Calculated properties

Formula & Space group & Theory & Remark & Result & experiment \\
\hline
InGa$_{3}$S$_{4}$ & P3m1 & PET-MAD-S 1.6+D3(BJ) (machine-learned potential) & - & Voigt–Reuss–Hill shear modulus 21.37 GPa; VRH Young's modulus 53.89 GPa; elastic stiffness c11 107.8 GPa; elastic stiffness c12 35.42 GPa; elastic stiffness c13 12.79 GPa; elastic stiffness c33 43.25 GPa & - \\
Ga2AlAs3 & P3m1 & SevenNet-l3i5 (machine-learned potential) & - & Voigt–Reuss–Hill shear modulus 29.58 GPa; VRH Young's modulus 76.47 GPa; elastic stiffness c11 105.4 GPa; elastic stiffness c12 41.81 GPa; elastic stiffness c13 36.31 GPa; elastic stiffness c33 112.8 GPa & - \\
Ta$_{6}$PtAl & Pm$\bar{3}$ & MACE-MPA-0 (machine-learned potential) & - & Voigt–Reuss–Hill shear modulus 93.18 GPa; VRH Young's modulus 242.0 GPa; elastic stiffness c11 355.3 GPa; elastic stiffness c12 122.9 GPa; elastic stiffness c44 80.36 GPa & - \\
hexagonal-diamond Ge & P6$_{3}$/mmc & DFT (PBEsol) & - & Voigt–Reuss–Hill shear modulus 46.31 GPa; VRH Young's modulus 112.8 GPa; elastic stiffness c11 135.9 GPa; elastic stiffness c12 37.98 GPa; elastic stiffness c13 25.42 GPa; elastic stiffness c33 150.7 GPa & Ge (Fd-3m): shear modulus 53 GPa, Young's modulus 138 GPa \\
ScCoH$_{2}$ & Pmmm & PET-OMat-S (machine-learned potential) & - & Voigt–Reuss–Hill shear modulus 23.08 GPa; VRH Young's modulus 64.70 GPa; ν (Hill average) 0.402; polycrystalline longitudinal elastic wave velocity v$_{l}$ 5.476 km/s; polycrystalline transverse sound velocity 2.218 km/s; Debye characteristic temperature from elastic data 354.6 K & - \\
Ca2OsGaO6 & Fm-3m & MACE-MPA-0 (machine-learned potential) & not the ground state & Voigt–Reuss–Hill shear modulus 61.41 GPa; VRH Young's modulus 163.8 GPa; elastic stiffness c11 258.9 GPa; elastic stiffness c12 116.8 GPa; elastic stiffness c44 55.73 GPa; ν (Hill average) 0.334 & - \\
AlMoCo4 & F-43m & PET-OMat-S (machine-learned potential) & - & Voigt–Reuss–Hill shear modulus 84.85 GPa; VRH Young's modulus 224.0 GPa; elastic stiffness c11 292.5 GPa; elastic stiffness c12 164.8 GPa; elastic stiffness c44 102.7 GPa & - \\
HfPbSi$_{2}$N$_{4}$O$_{2}$ & P1 & SevenNet-l3i5+D3(BJ) (machine-learned potential) & - & Voigt–Reuss–Hill shear modulus 47.30 GPa; VRH Young's modulus 121.2 GPa & - \\
PdCuCoSn & P3m1 & PET-OMat-S (machine-learned potential) & - & Voigt–Reuss–Hill shear modulus 12.22 GPa; VRH Young's modulus 35.21 GPa; elastic stiffness c11 113.7 GPa; elastic stiffness c12 103.8 GPa; elastic stiffness c13 75.89 GPa; elastic stiffness c33 155.4 GPa & - \\
CdSiN$_{2}$ & P3m1 & SevenNet-l3i5 (machine-learned potential) & - & Voigt–Reuss–Hill shear modulus 55.73 GPa; VRH Young's modulus 147.4 GPa; elastic stiffness c11 198.6 GPa; elastic stiffness c12 89.98 GPa; elastic stiffness c13 93.57 GPa; elastic stiffness c33 320.0 GPa & - \\
PdFe & P$\bar{6}$m2 & PET-OMat-S (machine-learned potential) & - & Voigt–Reuss–Hill shear modulus 60.14 GPa; VRH Young's modulus 160.5 GPa; elastic stiffness c11 238.0 GPa; elastic stiffness c12 132.1 GPa; elastic stiffness c13 105.2 GPa; elastic stiffness c33 294.7 GPa & - \\
AlAs & - & r2SCAN meta-GGA & - & Voigt–Reuss–Hill shear modulus 44.95 GPa; VRH Young's modulus 112.6 GPa; energy relative to wurtzite -6.44 meV/atom; ν (Hill average) 0.253; Vickers hardness H$_{V}$ from an empirical formula 6.787 GPa & shear modulus 44 GPa, Young's modulus 116 GPa, Poisson's ratio 0.3 (zincblende), Knoop hardness 5 GPa \\
InGa$_{2}$N$_{3}$ & Imm2 & r2SCAN meta-GGA & - & Voigt–Reuss–Hill shear modulus 88.38 GPa; VRH Young's modulus 226.8 GPa; ν (Hill average) 0.283; Vickers hardness H$_{V}$ from an empirical formula 13.35 GPa; polycrystalline longitudinal elastic wave velocity v$_{l}$ 6.714 km/s & - \\
Co$_{3}$Pd$_{4}$Sn$_{4}$ & P3m1 & SevenNet-0 (machine-learned potential) & - & Voigt–Reuss–Hill shear modulus 19.09 GPa; VRH Young's modulus 54.60 GPa; elastic stiffness c11 158.9 GPa; elastic stiffness c12 128.2 GPa; elastic stiffness c13 95.99 GPa; elastic stiffness c33 206.9 GPa & - \\
GaIn$_{3}$PSb$_{2}$As & Pm & PET-OMat-S (machine-learned potential) & - & Voigt–Reuss–Hill shear modulus 25.62 GPa; VRH Young's modulus 64.86 GPa; ν (Hill average) 0.266; Vickers hardness H$_{V}$ from an empirical formula 3.869 GPa; polycrystalline longitudinal elastic wave velocity v$_{l}$ 3.928 km/s; polycrystalline transverse sound velocity 2.219 km/s & - \\
Ga3NP2 & P3m1 & PET-OMat-S (machine-learned potential) & - & Voigt–Reuss–Hill shear modulus 51.87 GPa; VRH Young's modulus 129.9 GPa; elastic stiffness c11 155.5 GPa; elastic stiffness c12 52.21 GPa; elastic stiffness c13 44.37 GPa; elastic stiffness c33 197.1 GPa & - \\
Mn$_{3}$Ru$_{3}$In$_{2}$C$_{2}$ & Pmmm & MACE-MPA-0 (machine-learned potential) & not the ground state & Voigt–Reuss–Hill shear modulus 89.41 GPa; VRH Young's modulus 231.0 GPa; total-energy difference E − E(ordered P$\bar{4}$m2) -17.07 meV/atom & - \\
PtAgCu$_{4}$ & Cm & EAM (force field) & - & Voigt–Reuss–Hill shear modulus 28.42 GPa; VRH Young's modulus 77.70 GPa; ν (Hill average) 0.367; polycrystalline longitudinal elastic wave velocity v$_{l}$ 3.382 km/s; polycrystalline transverse sound velocity 1.550 km/s; Debye characteristic temperature from elastic data 221.0 K & - \\
LaScO$_{3}$ & P2/m & MACE-MPA-0 (machine-learned potential) & - & Voigt–Reuss–Hill shear modulus 43.01 GPa; VRH Young's modulus 113.3 GPa & - \\
Na$_{5}$AlSe$_{2}$S$_{2}$ & P2$_{1}$ & PET-OMat-S (machine-learned potential) & - & Voigt–Reuss–Hill shear modulus 7.26 GPa; VRH Young's modulus 19.59 GPa & - \\
WRuSi & P-62m & PET-OMat-S (machine-learned potential) & - & Voigt–Reuss–Hill shear modulus 114.4 GPa; VRH Young's modulus 299.0 GPa; elastic stiffness c11 439.6 GPa; elastic stiffness c12 174.5 GPa; elastic stiffness c13 181.3 GPa; elastic stiffness c33 371.5 GPa & - \\
GeSnSeTe & R3m & PET-OMat-S (machine-learned potential) & - & Voigt–Reuss–Hill shear modulus 16.81 GPa; VRH Young's modulus 42.33 GPa; elastic stiffness c11 65.42 GPa; elastic stiffness c12 19.25 GPa; elastic stiffness c13 20.32 GPa; elastic stiffness c33 30.57 GPa & - \\
Sr$_{4}$Al$_{2}$TaNbO$_{12}$ & I4/mmm & r²SCAN+rVV10 & - & Voigt–Reuss–Hill shear modulus 124.2 GPa; VRH Young's modulus 305.4 GPa; elastic stiffness c11 369.1 GPa; elastic stiffness c12 115.9 GPa; elastic stiffness c13 106.1 GPa & - \\
LuYNi4Si4 & C2/m & SevenNet-l3i5 (machine-learned potential) & - & Voigt–Reuss–Hill shear modulus 58.12 GPa; VRH Young's modulus 153.1 GPa & - \\